Simulation summary

At the PET-OMAD-S (machine-learned potential) level, the (100) surface of WGe2 (I4/mmm) (5.0 Å film) shows a γ$_{surf}$ of 1.9 J m-2.

According to PW91, the (100) BaRh$_{2}$AsP surface (I4mm, No. 107) (slab thickness = 4.0 Å) has an electron work function of 4.2 eV.

At the PBEsol level, TaNSe (P2$_{1}$/c, No. 14) shows a cell volume per atom of 14 Å3/atom.

At the PET-OMat-S+D3(BJ) (machine-learned potential) level, a neutral germanium antisite on the silicon site (4-fold site) in ordered Ge$_{1.5}$Si$_{1.5}$N$_{4}$ (R$\bar{3}$m, No. 166) (28-atom host supercell, chemical potentials taken from the elemental phases) shows an energy of formation of 2.0 eV.

At the MACE-MPA-0 (machine-learned potential) level, Zr substituting for Ti in TiSiC2 (R3m) (under -1% of biaxial strain in the (0001) plane (on the ordered crystal's own axes), 1 in 16) shows a substitution energy E$_{sub}$ of 0.5 eV.

According to HSE06, a sheet of SnSSe has a calculated band-gap energy of 1.7 eV.

At the rVV10 level, Cr3Ge2 (P-6m2) shows a DOS within ~0.4 eV of E$_{F}$ of 0.798 states/eV per atom.

According to r2SCAN+rVV10, the (110) surface of HfTi2N3 (I4/mmm) (8.7 Å film) has an electron work function of 2.4 eV.

At the PBE level, the (110) B2 ScRu surface (Pm$\bar{3}$m, No. 221) (slab thickness = 11.3 Å) shows a DOS within ~0.2 eV of E$_{F}$ of 0.863 states/eV per atom.

At the PBE+D3(BJ) level, a 2D sheet of Bi$_{4}$O$_{4}$Cl$_{3}$Br (Amm2, No. 38) (number of layers: 1) shows an EA of 4.7 eV.

Experiment gives NbSe2 (P63/mmc) a work function of 5.9 eV. At the LDA level, a 2D sheet of NbSe$_{2}$ (P6$_{3}$/mmc, No. 194) (4-layer) shows an electron work function of 5.8 eV.

According to r²SCAN, a molybdenum atom occupying a niobium lattice site in NbRh (P4/mmm, No. 123) (1 out of 16) has a DOS within ~0.4 eV of E$_{F}$ of 0.784 states/eV per atom.

According to MS2, a nitrogen atom occupying an oxygen lattice site (next to 2 Ge and 1 Sn) in ZrSnGeSiO$_{8}$ (Pm, No. 6) (12.5% N-doped) has a calculated width of the largest electronic gap close to E$_{F}$ of 1.519 eV and a calculated HOMO-LUMO gap of 1.519 eV.

At the PBEsol level, W$_{3}$VO$_{8}$ (Cm, No. 8) shows a mean W–neighbor distance (5 nearest neighbors) of 1.959 Å.

At the PET-MAD-S 1.6 (machine-learned potential) level, In$_{3}$Al$_{2}$As$_{2}$Sb$_{3}$ (R3m, No. 160) shows a cell volume per atom of 30 Å3/atom.

When the (10-10) surface of ZnO (P63mc) is measured, the electron affinity is 4.6 eV (single crystal, (10-10) face, sputtered and annealed, extrapolated to time zero after annealing, ARUPS). According to PBE+U, the (10$\bar{1}$0) facet of zincite (ZnO) (slab thickness = 11.2 Å) has an EA of 4.7 eV.

According to r²SCAN, Ag2CuSn (Pm) has a DOS within ~0.2 eV of E$_{F}$ of 0.257 states/eV per atom.

At the PET-OMat-S (machine-learned potential) level, the (100) PdNiGeSi surface (Pmn2$_{1}$, No. 31) (slab thickness = 5.0 Å) shows a γ$_{surf}$ of 1.1 J m-2.

At the r²SCAN level, a neutral germanium-site vacancy (site 1 of 5) in Si$_{6}$Ge$_{5}$Sn (P3m1, No. 156) (36-atom supercell) shows an average outward relaxation of the first-neighbor shell around the defect of -0.258 Å and a maximum change in position of a host atom of 0.275 Å.

According to PBEsol, the (11$\bar{2}$0) ordered LiCl$_{0.5}$Br$_{0.5}$ surface (P3m1, No. 156) (slab thickness = 4.0 Å) (remark: doubtful) has a ⟨d$_{NN}$⟩ of 2.304 Å and a smallest interatomic separation of 2.258 Å.

At the PBEsol level, ordered Al$_{0.75}$In$_{0.25}$ (I4/mmm, No. 139) shows a density of 4.361 g/cc, a ⟨d$_{NN}$⟩ of 2.926 Å, a length of lattice vector a of 4.137 Å, a length of lattice vector c of 8.710 Å, a mean In–neighbor distance (12 nearest neighbors) of 2.978 Å and a mean Al–neighbor distance (12 nearest neighbors) of 2.978 Å.

At the optB88-vdW level, the (010) surface of BaN2 (C2/c) (8.7 Å film) shows an electron work function of 1.7 eV.

According to PBE, the (11$\bar{2}$0) Al$_{2}$CS surface (R3m, No. 160) (slab thickness = 10.4 Å) has a ⟨d$_{NN}$⟩ of 2.016 Å, a slab thickness between the outermost nuclei of 9.144 Å and a smallest interatomic separation of 1.844 Å.

At the PBE+D3(BJ) level, a 2D sheet of TaS$_{2}$ (R$\bar{3}$m, No. 166) (number of layers: 1) shows an energy of cleavage of 0.6 J m-2.

At the LDA level, a tellurium atom occupying an arsenic lattice site in ZB GaAs (1 out of 16) (remark: doubtful: it includes the strain energy of another functional's geometry) shows a substitution energy E$_{sub}$ of 1.1 eV.

According to RPBE, a molybdenum atom occupying a niobium lattice site in HfTaNbC$_{3}$ (I4mm, No. 107) (1 out of 5) (remark: doubtful: it includes the strain energy of another functional's geometry) has a substitution energy E$_{sub}$ of 1.5 eV.

According to r2SCAN+rVV10, TiPtSe$_{2}$Te$_{2}$ (Pm, No. 6) has a calculated band-gap energy of 0.0 eV.

At the PBE level, a silver atom occupying a nickel lattice site (next to 4 Ni, 3 Pt and 3 Si) in IrPt$_{2}$Ni$_{5}$Si$_{4}$ (P3m1, No. 156) (20% Ag-doped) shows a length of lattice vector a of 3.961 Å, a length of lattice vector c of 11.68 Å, an average distance from the impurity site to the 10 nearest atoms of 2.746 Å and a relative change in volume per atom of 4.005 %.

Measurements on Al0.4Ga0.6As (alloy, F-43m) find a band gap of 1.92 eV (film, 296 K, band-edge photoluminescence peak energy, composition by AES). According to LDA, a tin atom occupying an aluminum lattice site (site 2 of 2) in ordered Al$_{0.4}$Ga$_{0.6}$As (Cm, No. 8) (1 out of 6) has a calculated width of the largest electronic gap close to E$_{F}$ of 0.589 eV and a calculated HOMO-LUMO gap of 0.000 eV.

At the r²SCAN level, a tin atom occupying a phosphorus lattice site in In$_{4}$PAs$_{2}$Sb (P3m1, No. 156) (1 out of 4) shows a substitution energy E$_{sub}$ of 1.2 eV.

According to r2SCAN+D3(BJ), ordered GaSe$_{0.5}$S$_{0.5}$ (R3m, No. 160) has a calculated smallest valence-to-conduction band gap at the same k-point of 1.572 eV.

At the PBEsol level, SiGeN2O (Cc) (remark: doubtful) shows a harmonic average of the effective mass of holes over crystal directions of 4.954 m₀.